Simulation summary

| Crystal | Space group | Theory | Volume [Å³/atom] | experiment |
|---|---|---|---|---|
| wurtzite HgS | No. 186 | revPBE+D3 | 25.6 | HgS (F-43m): volume 25.05 Å³/atom (diffraction) |